Q: What does HSE06@PBE give for the (11-20) surface of ZnSiN2 (R3m, No. 160) (6.1 Å thick)?
A: The E_vac − E_CBM is 3.81 eV.

Q: What does MACE-MPA-0 (machine-learned potential) give for NiCuAg (Cmcm)?
A: The polycrystalline transverse sound velocity is 2.161 km s⁻¹ and the Debye temperature from elastic constants is 302.0 K.

Q: What does DFT (PBE) give for the (001) surface of TiN (4.2 Å thick)?
A: The surface energy γ is 1.32 J m-2.

Q: What does DFT (PBE) give for the (110) surface of HfPtBi (I4mm) (4.8 Å film)?
A: The avg. NN distance r_NN is 2.735 angstrom, the vertical distance between the film's topmost and bottommost nuclei is 2.610 angstrom and the smallest interatomic separation is 2.522 angstrom.

Task: estimate the DFT (PBEsol) result for Al3PAs2 (Cc).
Answer: E_f -0.48 eV per atom

Q: What does PBE+D3(BJ) give for a sheet of BiSbSTe2 (R3m) (1 layer) (remark: doubtful)?
A: The E_vac − E_CBM is 4.23 eV.

Task: estimate the DFT (PBEsol) result for a neutral Cu-on-Sb antisite (Cu_Sb) in Mg6CuSb (Amm2, No. 38) (simulation box of 32 atoms).
Answer: density of states N(E) averaged over approximately E_F ± 0.4 eV 0.370 states/eV per atom

When AlN (F-43m) is measured, the smallest direct gap is 5.93 eV (film, spectroscopic ellipsometry).
Task: estimate the hybrid DFT (HSE06) result for the (11-20) surface of layered hexagonal AlN (P63/mmc) (9.9 Å film).
Answer: calculated direct gap E_g,dir 3.084 eV